At the HSE06+D3(BJ) level, Hf4ZrS9Te (space group P3m1) (-1.5% uniaxial strain along [11-20]) shows a volume of 21.7 Å³ per atom.

According to DFT-LDA, rock-salt AlP (space group Fm-3m) has a volume of 15.7 Å³ per atom.

According to r2SCAN meta-GGA, hexagonal SnNi3 (space group P6_3/mmc, No. 194) has a volume of 12.5 Å³ per atom. Experimentally, it has a volume of 12.89 Å³/atom (diffraction).

According to MACE-MPA-0 (machine-learned potential), tetragonal Zn2HgMg2Te5 (space group I-4m2, No. 119) (pressurized to 1.5 GPa) has a volume of 31.9 Å³ per atom.

At the rVV10 level, TiW (space group Imma) shows a volume of 16.6 Å³ per atom.

At the r2SCAN meta-GGA level, tetragonal MgHg2CdTe4 (space group I-4, No. 82) shows a volume of 35.0 Å³ per atom.

According to vdW-DF3-opt1, BeTe (space group F-43m) (+2.4% biaxial strain in the (110) plane) has a volume of 23.1 Å³ per atom.

According to optB88-vdW, tetragonal lithium zinc bromide (space group I-4, No. 82) has a volume of 26.7 Å³ per atom. When Li2ZnBr4 (Pnma) is measured, the volume is 24.79 Å³/atom (diffraction).

According to DFT (PBEsol), tetragonal SrBa3Cl4Br4 (space group I4mm, No. 107) has a volume of 32.9 Å³ per atom.

At the r²SCAN+SOC level, cubic Au5Sr (space group F-43m, No. 216) shows a volume of 20.3 Å³ per atom. Experimentally, Au5Sr (P6/mmm) has a volume of 21.10 Å³/atom (diffraction).

At the DFT-LDA level, cubic SnNiNb (space group F-43m, No. 216) (pressurized to 3 GPa) shows a volume of 16.7 Å³ per atom.

According to HSE06+D3, gamma-GaSe (space group R3m) (+2% uniaxial strain along [1-100]) has a volume of 25.2 Å³ per atom. In experiments on unstrained GaSe (P63/mmc), the volume is 24.13 Å³/atom (diffraction).

According to DFT (PBEsol), KAlSeTe (space group I212121) (+2.4% uniaxial strain along [010]) has a volume of 32.0 Å³ per atom.

At the DFT (PBEsol) level, tetragonal InCuPt2 (space group I4/mmm, No. 139) shows a volume of 15.2 Å³ per atom.

According to PET-OMat-S (machine-learned potential), monoclinic SnCu4GeS6 (space group Cm, No. 8) (+2% isotropic strain within the (100) plane) has a volume of 20.1 Å³ per atom.

At the HSE06 hybrid DFT level, monoclinic In2NaKIBr3 (space group Pm, No. 6) shows a volume of 36.7 Å³ per atom.

According to r2SCAN meta-GGA, trigonal Ba3P2O2Se6 (space group P-3m1, No. 164) has a volume of 28.2 Å³ per atom.

According to SCAN+rVV10, wolframite-type magnesium tungstate (space group P2/c, No. 13) (-2% isotropic strain within the (001) plane) has a volume of 10.5 Å³ per atom. In experiments on unstrained MgWO4 (P2/c), the volume is 10.98 Å³/atom (diffraction).

At the r2SCAN meta-GGA level, tetragonal MgCaSe2 (space group P4/mmm, No. 123) shows a volume of 23.6 Å³ per atom.

At the BEEF-vdW level, YScCu2Si2 (space group Imm2) shows a volume of 17.5 Å³ per atom.

At the r2SCAN meta-GGA level, orthorhombic CGeSi4 (space group Imm2, No. 44) shows a volume of 16.8 Å³ per atom.

According to GFN1-xTB (tight binding), trigonal AlInPAs (space group P3m1, No. 156) (-1.5% strain applied along the [1-100] axis) has a volume of 23.6 Å³ per atom.

At the HSE12s level, monoclinic CdAg2GeS3Se (space group Cm, No. 8) shows a volume of 24.1 Å³ per atom.

At the r2SCAN meta-GGA level, Hf3ZrMo6Cr2 (space group R3m) shows a volume of 17.2 Å³ per atom.